Formula & Space group & Case & measured & Method & Result \\
\hline
Sc$_4$Au$_6$CuPd & I4mm, No. 107 & - & - & r2SCAN meta-GGA & theoretical density 11.96 g/cm3; avg. NN distance r$_{NN}$ 2.820 Å; a 4.946 Å; lattice parameter c 17.39 Å; average Pd-site bond length (10 nearest neighbors) 2.848 Å \\
GaFeN$_8$ & P$\bar{1}$, No. 2 & - & - & r2SCAN meta-GGA & theoretical density 4.972 g/cm3; avg. NN distance r$_{NN}$ 1.470 Å; a 3.957 Å; cell parameter along the b axis 4.651 Å; lattice parameter c 4.748 Å; mean separation ⟨d⟩ between iron and its 6 closest neighbors 1.999 Å \\
La$_3$InS$_6$ & R3, No. 146 & - & La3InS6 (La3InS6 type, P21212): density 4.97 g/cm³ (directly measured density) & r2SCAN meta-GGA & theoretical density 4.343 g/cm3; avg. NN distance r$_{NN}$ 2.716 Å; a 7.185 Å; lattice parameter c 18.57 Å; average La-site bond length (6 nearest neighbors) 2.903 Å \\
Cd4SSeTe2 & Pmm2 & - & - & r2SCAN+rVV10 & theoretical density 6.654 g/cm3; avg. NN distance r$_{NN}$ 2.715 Å; a 4.255 Å; cell parameter along the b axis 11.12 Å; lattice parameter c 4.302 Å; average distance from the Cd site to the atoms in its nearest-neighbour shell 2.756 Å \\
LuHgOS & Cmme, No. 67 & - & - & r2SCAN meta-GGA & theoretical density 9.346 g/cm3; avg. NN distance r$_{NN}$ 2.497 Å; a 5.447 Å; cell parameter along the b axis 5.455 Å; lattice parameter c 10.13 Å; average Hg-site bond length (2 nearest neighbors) 2.724 Å \\
Ag$_2$CdPbS$_4$ & I$\bar{4}$2m, No. 121 & - & - & r2SCAN meta-GGA & theoretical density 5.433 g/cm3; avg. NN distance r$_{NN}$ 2.540 Å; a 5.822 Å; lattice parameter c 11.97 Å; average Pb-site bond length (4 nearest neighbors) 2.546 Å \\
MgTaCo$_2$ & P4/mmm, No. 123 & - & - & r2SCAN meta-GGA & theoretical density 9.368 g/cm3; avg. NN distance r$_{NN}$ 2.607 Å; a 3.039 Å; lattice parameter c 6.203 Å; average Co-site bond length (14 nearest neighbors) 2.827 Å \\
CdHg$_3$Te$_4$ & P$\bar{4}$3m, No. 215 & - & - & r2SCAN meta-GGA & theoretical density 7.168 g/cm3; avg. NN distance r$_{NN}$ 2.843 Å; a 6.571 Å; mean separation ⟨d⟩ between cadmium and its 4 closest neighbors 2.840 Å; mean separation ⟨d⟩ between mercury and its 4 closest neighbors 2.847 Å \\
Ti$_3$InC & Cmmm, No. 65 & - & - & r2SCAN meta-GGA & theoretical density 5.694 g/cm3; avg. NN distance r$_{NN}$ 2.266 Å; a 8.539 Å; cell parameter along the b axis 11.84 Å; lattice parameter c 3.120 Å; average C-site bond length (6 nearest neighbors) 2.110 Å \\
Sr$_2$BiBr$_2$ & I4/mmm, No. 139 & - & - & r2SCAN meta-GGA & theoretical density 4.945 g/cm3; avg. NN distance r$_{NN}$ 3.241 Å; a 4.757 Å; lattice parameter c 16.15 Å; average Br-site bond length (4 nearest neighbors) 3.058 Å \\
GaAl$_2$BSb$_4$ & Pm, No. 6 & - & - & r2SCAN meta-GGA & theoretical density 4.921 g/cm3; avg. NN distance r$_{NN}$ 2.485 Å; a 5.971 Å; cell parameter along the b axis 4.173 Å; lattice parameter c 8.418 Å; β (conventional cell) 90.11 degrees \\
rock-salt cadmium(II) selenide & - & (001) in-plane biaxial strain of +2% & unstrained CdSe (cadmoselite (β), P63mc): density 5.6 g/cm³ & DFT (PBEsol) & theoretical density 6.949 g/cm3; avg. NN distance r$_{NN}$ 2.776 Å; minimum first-shell distance around Cd 2.776 Å; longest Cd bond length in the first coordination shell 2.870 Å; out-of-plane strain normal to (001) -1.340 % \\
AgKH$_2$ & R3m, No. 160 & - & - & r2SCAN meta-GGA & theoretical density 4.268 g/cm3; avg. NN distance r$_{NN}$ 2.332 Å; a 3.256 Å; lattice parameter c 18.93 Å; average Ag-site bond length (6 nearest neighbors) 2.305 Å \\
BaSrGe & F$\bar{4}$3m, No. 216 & - & - & r2SCAN meta-GGA & theoretical density 4.067 g/cm3; avg. NN distance r$_{NN}$ 3.405 Å; a 7.862 Å; average Ge-site bond length (8 nearest neighbors) 3.405 Å \\
AgInTe$_2$ (silver indium ditelluride) & I$\bar{4}$2m, No. 121 & - & AgInTe2 (chalcopyrite, I-42d): density 6.12 g/cm³ (X-ray) & r2SCAN meta-GGA & theoretical density 5.655 g/cm3; avg. NN distance r$_{NN}$ 2.685 Å; a 6.362 Å; lattice parameter c 13.87 Å; mean separation ⟨d⟩ between silver and its 3 closest neighbors 2.688 Å \\
CdAl$_2$Te$_2$Se$_2$ & C2, No. 5 & - & - & HSE06 hybrid DFT & theoretical density 4.645 g/cm3; avg. NN distance r$_{NN}$ 2.511 Å; a 8.410 Å; cell parameter along the b axis 11.25 Å; lattice parameter c 6.003 Å; β (conventional cell) 133.2 degrees \\
MgBe$_3$H$_4$F$_4$ & C2, No. 5 & - & - & r2SCAN meta-GGA & theoretical density 1.515 g/cm3; avg. NN distance r$_{NN}$ 1.504 Å; a 6.569 Å; cell parameter along the b axis 6.867 Å; lattice parameter c 6.399 Å; β (conventional cell) 94.00 degrees \\
Cd$_2$ScZn & F$\bar{4}$3m, No. 216 & - & - & r2SCAN meta-GGA & theoretical density 7.264 g/cm3; avg. NN distance r$_{NN}$ 2.919 Å; a 6.742 Å; average Cd-site bond length (8 nearest neighbors) 2.919 Å \\
In$_3$Al$_4$P$_7$ & R3m, No. 160 & - & - & HSE06 hybrid DFT & theoretical density 3.508 g/cm3; avg. NN distance r$_{NN}$ 2.403 Å; a 3.997 Å; lattice parameter c 68.68 Å; average P-site bond length (4 nearest neighbors) 2.451 Å \\
VMoSi$_3$Ge & Cm, No. 8 & - & - & r2SCAN meta-GGA & theoretical density 6.261 g/cm3; avg. NN distance r$_{NN}$ 2.580 Å; a 8.494 Å; cell parameter along the b axis 3.200 Å; lattice parameter c 6.391 Å; β (conventional cell) 112.0 degrees \\
IrSn & Cmcm, No. 63 & - & - & r2SCAN meta-GGA & theoretical density 13.30 g/cm3; avg. NN distance r$_{NN}$ 2.700 Å; a 4.003 Å; cell parameter along the b axis 6.889 Å; lattice parameter c 5.632 Å; average Sn-site bond length (6 nearest neighbors) 2.700 Å \\
Cs$_2$Cd$_3$Zr$_2$S$_8$ & P$\bar{1}$, No. 2 & - & - & r2SCAN meta-GGA & theoretical density 3.856 g/cm3; avg. NN distance r$_{NN}$ 2.598 Å; a 6.905 Å; cell parameter along the b axis 8.485 Å; lattice parameter c 8.487 Å; average distance from the Cd site to the atoms in its nearest-neighbour shell 2.560 Å \\
Ga6NP2As3 & P3m1 & - & - & r2SCAN meta-GGA & theoretical density 4.987 g/cm3; avg. NN distance r$_{NN}$ 2.291 Å; a 3.839 Å; lattice parameter c 18.76 Å; average distance from the Ga site to the atoms in its nearest-neighbour shell 2.345 Å \\
SrCd$_2$H$_6$ & P$\bar{3}$1m, No. 162 & - & - & r2SCAN meta-GGA & theoretical density 4.142 g/cm3; avg. NN distance r$_{NN}$ 2.084 Å; a 5.313 Å; lattice parameter c 5.223 Å; mean separation ⟨d⟩ between cadmium and its 6 closest neighbors 2.040 Å \\
HfMo$_4$Se$_9$Te & P3m1, No. 156 & - & - & r2SCAN+rVV10 & theoretical density 7.160 g/cm3; avg. NN distance r$_{NN}$ 2.581 Å; a 3.430 Å; average Mo-site bond length (6 nearest neighbors) 2.558 Å \\
CsClF$_6$ & R$\bar{3}$m, No. 166 & +1% strain applied along the [11$\bar{2}$0] axis & - & r2SCAN meta-GGA & theoretical density 3.261 g/cm3; avg. NN distance r$_{NN}$ 1.976 Å; minimum first-shell distance around Cl 1.795 Å; longest Cl bond length in the first coordination shell 1.797 Å \\
LuScCF$_2$ & C2/m, No. 12 & - & - & r2SCAN+D3(BJ) & theoretical density 6.521 g/cm3; avg. NN distance r$_{NN}$ 2.241 Å; a 14.27 Å; cell parameter along the b axis 3.359 Å; lattice parameter c 5.801 Å; β (conventional cell) 98.45 degrees \\
Nb3Ga2 & P4/mbm & - & a = 6.922, c = 3.5 Å (diffraction) & DFT (PBEsol) & theoretical density 8.470 g/cm3; avg. NN distance r$_{NN}$ 2.558 Å; a 6.868 Å; lattice parameter c 3.476 Å; average distance from the Ga site to the atoms in its nearest-neighbour shell 2.443 Å \\
Mo$_2$Si & P$\bar{3}$m1, No. 164 & - & - & r2SCAN meta-GGA & theoretical density 8.362 g/cm3; avg. NN distance r$_{NN}$ 2.635 Å; a 4.310 Å; lattice parameter c 2.716 Å; average Si-site bond length (14 nearest neighbors) 2.837 Å \\
ZnCd$_3$As$_4$O$_{14}$ & C2, No. 5 & - & - & r2SCAN meta-GGA & theoretical density 5.298 g/cm3; avg. NN distance r$_{NN}$ 1.773 Å; a 6.896 Å; cell parameter along the b axis 8.896 Å; lattice parameter c 9.669 Å; β (conventional cell) 101.8 degrees \\
KAuTe & P6$_3$/mmc, No. 194 & - & a = 4.646, c = 9.744 Å (InNi2 (filled NiAs) type) & DFT (PBEsol) & theoretical density 6.557 g/cm3; avg. NN distance r$_{NN}$ 3.008 Å; a 4.666 Å; lattice parameter c 9.770 Å; average K-site bond length (12 nearest neighbors) 3.636 Å \\
Rb$_2$TaNbO$_6$ & Amm2, No. 38 & - & - & DFT (PBEsol) & theoretical density 6.779 g/cm3; avg. NN distance r$_{NN}$ 2.107 Å; a 8.016 Å; cell parameter along the b axis 5.743 Å; lattice parameter c 5.756 Å; average Rb-site bond length (12 nearest neighbors) 2.862 Å \\